DFT results

compound & symmetry & theory & result & experiment \\
\hline
Cu2PbO4 & I41/a, no. 88 & r2SCAN+U & computed smallest valence-to-conduction band separation at the same k-point 0.21 eV & - \\
Pb2BiSn2PTe4 & Cm & hybrid DFT (HSE06) & computed smallest valence-to-conduction band separation at the same k-point 0.45 eV & - \\
NiLiAsO4 & P4122, no. 91 & r2SCAN+U & computed smallest valence-to-conduction band separation at the same k-point 3.54 eV & - \\
Bi3LaSr3 & P213, no. 198 & hybrid DFT (HSE06) & computed smallest valence-to-conduction band separation at the same k-point 1.11 eV & - \\
ScSiS3 & R-3 & hybrid DFT (HSE06) & computed smallest valence-to-conduction band separation at the same k-point 2.15 eV & - \\
sulvanite-type copper tantalum selenide & - & hybrid DFT (HSE06) & computed smallest valence-to-conduction band separation at the same k-point 3.10 eV; ρ_calc 6.00 g/cm³; formation energy with respect to competing phases -127 meV/atom & - \\
BeZn2HgSe4 & I-4, no. 82 & DFT (r2SCAN) & computed smallest valence-to-conduction band separation at the same k-point 1.51 eV & - \\
BaS2 & C2/c & hybrid DFT (HSE06) & computed smallest valence-to-conduction band separation at the same k-point 2.75 eV; computed E_g (with SOC) 2.72 eV & BaS2 (C2/c): band gap = 2.72 eV (nanostructure, diffuse reflectance) \\
InZn3NS3 & R3m, no. 160 & hybrid DFT (HSE06) & computed smallest valence-to-conduction band separation at the same k-point 1.56 eV & - \\
HfGe2O6 & P42/mnm, no. 136 & hybrid DFT (HSE06) & computed smallest valence-to-conduction band separation at the same k-point 4.46 eV; ρ_calc 7.47 g/cm³; formation energy with respect to competing phases 102 meV/atom & - \\
(NF3)2·HF & C2 & hybrid DFT (HSE06) & computed smallest valence-to-conduction band separation at the same k-point 8.88 eV & - \\
AlY2TeSeBr3Cl2 & C2/c, no. 15 & hybrid DFT (HSE06) & computed smallest valence-to-conduction band separation at the same k-point 3.60 eV & - \\
Pd6Tl3K4Se12I & R3, no. 146 & hybrid DFT (HSE06) & computed smallest valence-to-conduction band separation at the same k-point 1.33 eV; ρ_calc 5.62 g/cm³ & - \\
TlOH & R3m & hybrid DFT (HSE06) & computed smallest valence-to-conduction band separation at the same k-point 2.49 eV & - \\
KAlTe2 & I-42d & hybrid DFT (HSE06) & computed smallest valence-to-conduction band separation at the same k-point 2.94 eV; computed E_g (with SOC) 2.80 eV & - \\
cobalt rhodium oxide (CoRh2O4) & Imma, no. 74 & r2SCAN+U & computed smallest valence-to-conduction band separation at the same k-point 0.76 eV & - \\
TcNbS4 & Pm, no. 6 & HSE06+D3 & computed smallest valence-to-conduction band separation at the same k-point 1.87 eV; ρ_calc 5.24 g/cm³; formation energy with respect to competing phases -86 meV/atom & - \\
TaTiBiO6 & Pna21, no. 33 & HSEsol & computed smallest valence-to-conduction band separation at the same k-point 3.81 eV; computed E_g (with SOC) 3.70 eV; ρ_calc 8.21 g/cm³; formation energy with respect to competing phases 15 meV/atom & - \\
Sn4MgSe5 & I4/m, no. 87 & hybrid DFT (HSE06) & computed smallest valence-to-conduction band separation at the same k-point 0.66 eV & - \\
HgCdSi2As4 & I-4 & HSEsol & computed smallest valence-to-conduction band separation at the same k-point 1.08 eV; computed E_g (with SOC) 1.03 eV; ρ_calc 5.95 g/cm³; formation energy with respect to competing phases 1 meV/atom & - \\
Ca2MgH6 & P-3m1 & HSE06+D3 & computed smallest valence-to-conduction band separation at the same k-point 3.40 eV; ρ_calc 1.82 g/cm³ & - \\
AuCa2P & R-3m, no. 166 & hybrid DFT (HSE06) & computed smallest valence-to-conduction band separation at the same k-point 1.09 eV; ρ_calc 4.69 g/cm³; formation energy with respect to competing phases 91 meV/atom & - \\
Sn3TiHf4O16 & P1, no. 1 & hybrid DFT (HSE06) & computed smallest valence-to-conduction band separation at the same k-point 4.83 eV & - \\
Be4SeS3 & P-43m, no. 215 & hybrid DFT (HSE06) & computed smallest valence-to-conduction band separation at the same k-point 3.55 eV; computed E_g (with SOC) 3.48 eV; ρ_calc 2.93 g/cm³; formation energy with respect to competing phases 13 meV/atom & - \\
rocksalt lead(II) selenide & Fm-3m, no. 225 & hybrid DFT (HSE06) & computed smallest valence-to-conduction band separation at the same k-point 0.79 eV & smallest direct gap = 0.29 eV (rocksalt, 300 K) \\
gallium(I) chloride (GaCl) & Fm-3m, no. 225 & hybrid DFT (HSE06) & computed smallest valence-to-conduction band separation at the same k-point 2.29 eV & - \\
CaTa3ON5 & P31 & hybrid DFT (HSE06) & computed smallest valence-to-conduction band separation at the same k-point 3.19 eV; ρ_calc 9.19 g/cm³ & - \\
GaGe2AsH2Cl2 & P3m1, no. 156 & hybrid DFT (HSE06) & computed smallest valence-to-conduction band separation at the same k-point 1.64 eV; computed E_g (with SOC) 1.54 eV & - \\
Sn2PbO6 & Pbcn, no. 60 & hybrid DFT (HSE06) & computed smallest valence-to-conduction band separation at the same k-point 1.86 eV; computed E_g (with SOC) 1.88 eV & - \\
RhBO3 & P6322, no. 182 & hybrid DFT (HSE06) & computed smallest valence-to-conduction band separation at the same k-point 3.04 eV & - \\
AlAgSi2As2P2 & P-4, no. 81 & hybrid DFT (HSE06) & computed smallest valence-to-conduction band separation at the same k-point 1.65 eV; computed E_g (with SOC) 1.59 eV & - \\
TiCuGdLaO6 & P21, no. 4 & hybrid DFT (HSE06) & computed smallest valence-to-conduction band separation at the same k-point 3.40 eV; ρ_calc 6.92 g/cm³; formation energy with respect to competing phases 49 meV/atom & - \\